Computed values

When NbC (Fm-3m) is measured, the volume is 11.16 Å³/atom (diffraction). At the PBE level, NbC (F-43m) shows a volume of 14 A^3/atom.
At the PBE level, Hg₂Zn₂S₃Se (P3m1, trigonal) shows a volume of 24 A^3/atom.
In experiments on Ni (Fm-3m), the volume is 10.94 Å³/atom (293 K, diffraction). According to PBE, nickel has a volume of 11 A^3/atom.
Measurements on Te (P3121) find a volume of 33.77 Å³/atom (diffraction). At the PBE level, trigonal Te (P3121) shows a volume of 35 A^3/atom.
Experimentally, ZnSe (P63mc) has a volume of 22.39 Å³/atom (diffraction). According to PET-OMat-S (machine-learned potential), wurtzite zinc selenide has a volume of 24 A^3/atom.
According to LDA, Mg₂CdPbF₈ (I4/mmm, tetragonal) has a volume of 12 A^3/atom.
At the PET-OMat-S (machine-learned potential) level, AlGaSb₂ (P4̄m2, tetragonal) shows a volume of 30 A^3/atom.
According to PBE, rock-salt tin arsenide has a volume of 24 A^3/atom.
According to PBEsol, MgZrTiO5 (Amm2) has a volume of 12 A^3/atom.
Experimentally, TiCu2Al (Fm-3m) has a volume of 13.66 Å³/atom (diffraction). At the PET-OMAD-S (machine-learned potential) level, TiCu₂Al (P4mm, tetragonal) shows a volume of 13 A^3/atom.
According to r²SCAN+rVV10, AlGa₂B₃N₃As₃ (P6̄2m, hexagonal) has a volume of 16 A^3/atom.
According to PBE+D3(BJ), MoReS₄ (Cm, monoclinic) has a volume of 17 A^3/atom.
At the PBE level, titanium monosilicide (Cmmm, orthorhombic) shows a volume of 15 A^3/atom.
When NaVO3 (Cc) is measured, the volume is 13.74 Å³/atom (diffraction). According to PBEsol, alpha-sodium metavanadate (C2/c, monoclinic) has a volume of 14 A^3/atom.
According to PBEsol, SnGe₃O₈ (C2, monoclinic) has a volume of 15 A^3/atom.
When TiO2 (P42/mnm) is measured, the volume is 10.39 Å³/atom (300 K, diffraction). According to PBE, bronze-phase titanium dioxide has a volume of 12 A^3/atom.
Experiment gives Ge2N2O (Cmc21) a volume of 13.68 Å³/atom (diffraction). According to SevenNet-0+D3(BJ) (machine-learned potential), Ge₂N₂O (Cmc2₁, orthorhombic) has a volume of 14 A^3/atom.
At the SevenNet-0 (machine-learned potential) level, Hg₃SnS₄ (Cmmm, orthorhombic) (remark: doubtful: it relaxed to a cell whose proportions differ from the given one's by over 8%) shows a volume of 24 A^3/atom.
At the PET-OMat-S+D3(BJ) (machine-learned potential) level, ZrSnS₂Se₂ (Pm, monoclinic) shows a volume of 24 A^3/atom.
At the PBEsol level, BaFe₂PAs (I4mm, tetragonal) shows a volume of 18 A^3/atom.
At the PBE level, L12 Ag₃Au shows a volume of 18 A^3/atom.
At the r2SCAN level, Cd3ZnSe4 (Pc) shows a volume of 27 A^3/atom.
According to r2SCAN, In₆AlGaTe₈ (Amm2, orthorhombic) has a volume of 33 A^3/atom.
According to GFN1-xTB (tight binding), Pb₂TeSe (P4/mmm, tetragonal) has a volume of 28 A^3/atom.
At the r2SCAN level, GaAlAsSb (P3m1, trigonal) shows a volume of 26 A^3/atom.
At the PBEsol level, Y2AlN3 (R3) shows a volume of 15 A^3/atom.
At the PET-OMAD-S (machine-learned potential) level, MgHg₄Te₅ (I4̄m2, tetragonal) shows a volume of 34 A^3/atom.
As measured, AlCl3 (C2/m) has a volume of 22.09 Å³/atom (diffraction). At the PBEsol+D3 level, aluminum chloride (C2/m, monoclinic) shows a volume of 21 A^3/atom.
At the PBEsol level, Al₆As₃SbP₂ (Cm, monoclinic) shows a volume of 23 A^3/atom.
According to GFN1-xTB (tight binding), SnSi₃ (P3m1, trigonal) has a volume of 24 A^3/atom.
At the PBEsol level, Cu₂ZnSnSe₂S₂ (P1, triclinic) shows a volume of 21 A^3/atom.
At the PBE level, SnGeTeSe (Cm, monoclinic) shows a volume of 29 A^3/atom.